Computed values

According to GGA-PBE, cubic YCu₂In in Fm3̄m, no. 225 (in the ScCu₂In lattice) has an electronic DOS in a window of about ±0.2 eV centered on the Fermi energy of 0.314 states/eV per atom, an average electron speed at the Fermi level of 6.906 10⁵ m/s, a direction-averaged ωp of 4.994 eV and a direction-averaged ρλ of 14.06 10⁻¹⁶ Ω m².

According to PET-OMat-S+D3(BJ) (machine-learned potential), In2TeSe in R3m has a K0 of 26 GPa.

Experimentally, Cs2AgSbBr6 (Fm-3m) has a band gap of 1.64 eV (double perovskite, indirect). According to HSE06@PBE, Cs2AgSbBr6 double perovskite in Fm-3m has a computed VBM–CBM gap of 1.60 eV.

At the r2SCAN+rVV10 level, orthorhombic Ta₆HfC₇ in Immm, no. 71 shows an electronic DOS in a window of about ±0.4 eV centered on the Fermi energy of 0.284 states/eV per atom.

According to DFT-LDA, tetragonal ordered Sn₀.₅Ge₀.₅S in P4/mmm, no. 123 has a V/N of 21.3 Å^3/atom.

According to GGA-PBE, trigonal Cr₂NBr in P3m1, no. 156 (remark: doubtful) has a magnetization M of 0.25 μ_B/atom.

According to SevenNet-l3i5 (machine-learned potential), hexagonal ZrSiC₂ in P6₃mc, no. 186 (remark: without LO-TO splitting) has an ω_max(Γ) of 715 cm^-1.

Experiment gives unstrained Hf2Ge (I4/mcm) a band gap of 0 eV (metallic, no gap). At the RPBE level, tetragonal Hf₂Ge in I4/mcm, no. 140 (+1% (001) biaxial strain) shows a computed VBM–CBM gap of 0.00 eV.